Simulation summary

* BaFI (F-43m): PBEsol cell volume per atom 35.4 Å^3/atom [measured: BaFI (P4/nmm): volume 28.74 Å³/atom (diffraction)]
* VMo₄Si₁₀ (vanadium molybdenum silicide) (I4/mmm, No. 139): PET-OMAD-S (machine-learned potential) G_VRH 155.7 GPa, Hill Young's modulus E_H 369.4 GPa, c11 353.6 GPa, c12 119.0 GPa, c13 91.17 GPa, c33 461.6 GPa
* Ge1 Si3 (P4̄m2, No. 115), (100) biaxial strain, ε = -1%: GFN1-xTB (tight binding) softest optical mode frequency at q = 0 (negative if unstable) 96.30 cm^-1
* α-quartz GeO2 (P3121), -1.2% biaxial strain in the (0001) plane: PBE calculated minimum direct energy gap 3.197 eV [measured: unstrained GeO2 (hexagonal, quartz type, P3121): band gap 6.6 eV]
* RuCuAl₂ intermetallic (Cmme, No. 67), +2.4% [100] uniaxial strain: PBEsol cell volume per atom 13.3 Å^3/atom
* tetragonal BaTiO3 (P4mm), +2% uniaxial strain along [100]: GW (G₀W₀@PBE) calculated VBM–CBM gap 3.31 eV [measured: unstrained BaTiO3 (tetragonal, P4mm): band gap 3.2 eV]
* Fe₃Pt₂Pd₃Ni₄ intermetallic (P2/m, No. 10): EAM (force field) cell volume per atom 12.6 Å^3/atom
* Bi2 In1 Sb3 Se9, sheet: revPBE (remark: doubtful) electron affinity χ 4.53 eV
* CrMoB8 (C2/m): PET-OMat-S (machine-learned potential) ΔE_f -0.18 eV atom⁻¹
* MgCu intermetallic (P4mm, No. 99): PET-OMAD-S (machine-learned potential) cell volume per atom 15.5 Å^3/atom
* Co6ZrSiGe5 (P6mm), -1.5% biaxial strain in the (0001) plane: LAK strain-induced change in total energy 6.539 meV atom⁻¹, average in-plane normal stress (+ tensile, − compressive) -5.446 GPa
* orthorhombic CdSnO₃: LDA ΔE_f -1.58 eV atom⁻¹
* Ca1 O5 Pb1 Te1 Ti2 (Amm2, No. 38): HSEsol calculated minimum direct energy gap 0.589 eV
* Mg5Cd3S8 (P-4), +1% uniaxial strain along [100]: WC cell volume per atom 23.8 Å^3/atom
* Li2ClBr (Amm2): HSE06@PBE calculated VBM–CBM gap 5.37 eV
* Ge4 S2 Se1 Te1 (Pm, No. 6), (001) biaxial strain, ε = +2%: rev-vdW-DF2 calculated minimum direct energy gap 0.830 eV
* C1 Co2 S1 W2 (Pmn2₁, No. 31): PBE calculated VBM–CBM gap 0.00 eV
* Cl4 Cs6 O1 (R3̄c, No. 167), +2% [0001] uniaxial strain: PBEsol a 13.06 Å, lattice parameter c 16.85 Å, theoretical density 3.824 g cm⁻³, average nearest-neighbor distance ⟨d_NN⟩ 3.052 Å, d_min(Cl–first shell) 3.425 Å, longest Cl bond length in the first coordination shell 3.807 Å [measured: unstrained Cl4 Cs6 O1 (R-3c): a = 13.247, c = 16.58 Å (diffraction)]
* MgZn3O4 (I-42m), +0.75% biaxial strain in the (001) plane: HSE06@PBE calculated VBM–CBM gap 2.95 eV [measured: MgZn3O4 (alloy, P63mc): band gap 3.83 eV (film, optical absorption)]
* Ge1 Hf1 N8 Si4 (I4̄, No. 82): PBE calculated VBM–CBM gap 2.37 eV
* ScGa2AlN4 (Cm): PBE cell volume per atom 10.0 Å^3/atom
* K₂MgHfO₄ (potassium magnesium hafnium oxide) (C2/m, No. 12), +1% [001] uniaxial strain: PBE0@PBE calculated minimum direct energy gap 6.461 eV
* Sr₂ZrTiO₆ (strontium zirconium titanium oxide) (I4/m, No. 87), +1% [001] uniaxial strain: r²SCAN strain-induced change in total energy 1.111 meV atom⁻¹, applied uniaxial stress (σ > 0 for tension) 2.731 GPa
* TiV₂NbO₈ (titanium vanadium niobium oxide) (Pm, No. 6), -3% [001] uniaxial strain: PBEsol a 5.961 Å, lattice constant b 3.866 Å, lattice parameter c 8.497 Å, theoretical density 3.143 g cm⁻³, average nearest-neighbor distance ⟨d_NN⟩ 1.839 Å, d_min(Nb–first shell) 1.840 Å